Task: estimate the HSE result for the (100) surface of Ni$_{2}$LaSbN (Cmcm, orthorhombic) (5.6 Å film).
Answer: theoretical E$_{g}$ 0.00 eV

Task: estimate the vdW-DF3-opt1 result for a Va$_{Ti}$[0] center (15-fold site) in V$_{7}$Ti$_{6}$ (R-3m, rhombohedral) (52-atom cell).
Answer: N(E) within ~0.4 eV of E$_{F}$ 1.731 states/eV per atom

Task: estimate the HSE result for a v$_{Al}$[0] center (4-fold site) in Al$_{6}$Zn$_{2}$Ni (P31m, trigonal) (27-atom cell, from the pure elements) (remark: doubtful: it includes the strain energy of another functional's geometry).
Answer: formation energy E$_{f}$ 1.18 eV

Task: estimate the DFT-LDA result for a v$_{Cu}$[0] center (next to 3 Ca and 6 In) in InCuCa (P31m, trigonal) (27-atom cell, from the pure elements) (remark: doubtful: it includes the strain energy of another functional's geometry).
Answer: formation energy E$_{f}$ 0.44 eV

Task: estimate the r2SCAN+D3(BJ)+SOC result for a Sb$_{Hf}$[0] center (3-fold site) in Hf$_{3}$C$_{2}$Sb (P6$_{3}$/mmc, hexagonal) (48-atom cell).
Answer: N(E) within ~0.4 eV of E$_{F}$ 0.325 states/eV per atom

Q: What does HSE give for the (100) surface of GaSb (I-4m2) (13.6 Å film)?
A: The theoretical E$_{g}$ is 0.00 eV.
Measurements on bulk GaSb (phase not stated) find a band gap of 0.7 eV (direct, Γ15v-Γ1c transition).

Task: estimate the MACE-MPA-0 (machine-learned potential) result for AlPtW$_{2}$Mo$_{3}$Ti (Pm, monoclinic).
Answer: speed of sound (shear waves, polycrystal) 2.917 km s⁻¹ and Debye characteristic temperature from elastic data 388.6 K

Q: What does GGA-PBEsol give for Ag$_{2}$Au$_{10}$Ca (P-1, triclinic) (remark: doubtful)?
A: The N(E) within ~0.4 eV of E$_{F}$ is 0.257 states/eV per atom.

Q: What does HSE give for MnAgSe$_{2}$ (R3m, rhombohedral) (remark: not the ground state)?
A: The theoretical E$_{g}$ is 0.00 eV.

Q: What does vdW-DF3-opt2 give for Ni$_{12}$Pd$_{2}$Ge$_{7}$ (P-6, hexagonal)?
A: The N(E) within ~0.4 eV of E$_{F}$ is 0.434 states/eV per atom.

Q: What does r²SCAN give for Sn substituting for Si (site 3 of 3) in Y2Ir3PtSi4 (C222) (1 in 12)?
A: The unit-cell edge length a is 5.798 Å, the cell length b is 5.838 Å, the c lattice constant is 10.07 Å, the average nearest-neighbor distance at the 5-coordinate dopant site is 2.634 Å and the change in average atomic volume is 2.225 %.

Q: What does HSE give for CoBaSeSO$_{8}$ (Cm, monoclinic)?
A: The net magnetization is 0.25 μB per atom.

Task: estimate the r²SCAN result for the (010) surface of MnRh3Pt (P21/m) (7.6 Å film) (remark: not the ground state; doubtful).
Answer: N(E) within ~0.2 eV of E$_{F}$ 1.235 states/eV per atom, spin polarisation near the Fermi level 19.88 % and largest single-site spin moment (m$_{max}$) 4.315 μ_B

Task: estimate the DD-r2SCANH result for a Ti$_{Sr}$[0] center (site 1 of 2) in SnTi$_{2}$Sr$_{3}$O$_{9}$ (P-3m1, trigonal) (30-atom cell) (remark: doubtful: the cell's symmetry or starting geometry may have kept it from a lower structure).
Answer: theoretical largest energy gap near the Fermi level 2.526 eV

Q: What does DFT-LDA give for a Sb$_{S}$ center in Zn$_{4}$SSe$_{3}$ (P-43m, cubic) (1 in 4) (remark: doubtful: it includes the strain energy of another functional's geometry)?
A: The substitution energy is 2.91 eV.

Task: estimate the revTPSS result for CrSb$_{3}$Se$_{6}$S$_{2}$ (C2/m, monoclinic) (remark: doubtful: it includes the strain energy of another functional's geometry).
Answer: mixing enthalpy with respect to R-3m CrSb$_{3}$S$_{8}$ and R-3m CrSb$_{3}$Se$_{8}$ 1.089 meV atom⁻¹

Task: estimate the r²SCAN result for Cu$_{4}$Ag$_{5}$ (R3, rhombohedral).
Answer: N(E) within ~0.4 eV of E$_{F}$ 0.273 states/eV per atom

Task: estimate the r2SCAN+rVV10 result for a Cd$_{Ga}$ center (4-fold site) in Ga$_{4}$CoRuSc$_{3}$ (P3, trigonal) (1 in 12).
Answer: substitution energy 1.21 eV

Task: estimate the r2SCAN+D3(BJ)-ATM result for RbSbO$_{2}$ (C2/c, monoclinic).
Answer: theoretical E$_{g}$^dir 2.514 eV

Q: What does PET-MAD-S 1.6 (machine-learned potential) give for AgSrBa$_{2}$ (R3m, rhombohedral) (remark: without LO-TO splitting)?
A: The highest Γ-point phonon frequency is 100 cm^-1.

Q: What does r²SCAN give for Zr$_{2}$N$_{2}$O (I4/mmm, tetragonal)?
A: The volume is 17.8 A^3/atom.

Q: What does BLYP give for the (11-20) surface of AgPd (P-6m2, hexagonal) (7.0 Å film)?
A: The E$_{vac}$ − E$_{F}$ is 4.21 eV.

Task: estimate the r²SCAN result for a Mn$_{Al}$ center (site 2 of 3) in Al$_{3}$Ga$_{4}$N$_{7}$ (Cm, monoclinic) (11.1% Mn).
Answer: theoretical E$_{LUMO}$ − E$_{HOMO}$ 0.430 eV

Task: estimate the HISS result for N substituting for O in Pb2OClI (C2/m) (1 in 6) (remark: doubtful).
Answer: theoretical largest energy gap near the Fermi level 1.912 eV

Task: estimate the r²SCAN result for Pb$_{2}$K$_{2}$Ge$_{2}$O$_{7}$ (P-3, trigonal).
Answer: bulk modulus K 45 GPa

Task: estimate the r2SCAN+rVV10 result for the (10-10) surface of NiCo$_{2}$Si$_{3}$ (P-3m1, trigonal) (13.5 Å film).
Answer: E$_{vac}$ − E$_{F}$ 5.03 eV

Q: What does HSE give for Cu4 S2 Se1 Te1 (P1, #1) (remark: doubtful: it includes the strain energy of another functional's geometry)?
A: The enthalpy of formation is -0.12 eV per atom.

Q: What does vdW-DF-cx give for a Sn$_{Ga}$ center in rhombohedral lanthanum gallium oxide (R-3c, rhombohedral) (1 in 8)?
A: The theoretical largest energy gap near the Fermi level is 3.079 eV and the theoretical E$_{LUMO}$ − E$_{HOMO}$ is 0.000 eV.
As measured, undoped LaGaO3 (Pnma) has a band gap of 4.4 eV.

Q: What does r²SCAN give for Ti$_{4}$Ge$_{2}$SnPb (P2/m, monoclinic)?
A: The volume is 19.6 A^3/atom.

Task: estimate the GGA-PBEsol result for ScAuSnS2Se (Cmcm) (remark: without LO-TO splitting).
Answer: highest Γ-point phonon frequency 329 cm^-1

Q: What does GGA-PBEsol give for GaAu$_{2}$BaGe (P4/nmm, tetragonal)?
A: The enthalpy of formation is -0.58 eV per atom.

Q: What does v2-sregTM give for the (001) surface of CsPO$_{2}$H$_{2}$ (Pnma, orthorhombic) (11.9 Å film)?
A: The electron affinity (EA) is 0.54 eV.